Benchmark for Li2CdGeO4 (Pmn21)

Volume. Calculations give 11.36 Å³/atom with HSEsol, 11.26 Å³/atom with LDA, 11.52 Å³/atom with r2SCANh, 11.44 Å³/atom with r2SCAN+rVV10, 11.7 Å³/atom with HSE06, 11.6 Å³/atom with r2SCAN, 12.12 Å³/atom with PBE, 11.64 Å³/atom with PBEsol and 12.31 Å³/atom with MACE-MPA-0 (machine-learned potential). Measurements give 11.65 Å³/atom (diffraction).